{"formula": "Cr₂Ti", "sg": "Fd3̄m", "case": "+2.25% shear strain between [001] and [110]", "xc": "HSE06", "average DOS within approximately ±0.2 eV of the Fermi level [states/eV per atom]": 0.333, "strain energy per atom [meV/atom]": 1.951, "stress in shear [GPa]": 2.190}
{"formula": "3R-silver gallate", "case": "-1.5% uniaxial strain along [1-100]", "xc": "r²SCAN", "average volume per atom [A^3/atom]": 11.9, "experiment": "unstrained AgGaO2 (Pna21): volume = 13.59 Å³/atom (293 K, diffraction)"}